Calculated properties

Task: estimate the MS1 result for IrGe (iridium germanide) [P2_13, No. 198].
Answer: average volume per atom 14.2 Å^3/atom
Experimentally, IrGe (Pnma) has a volume of 15.37 Å³/atom (diffraction).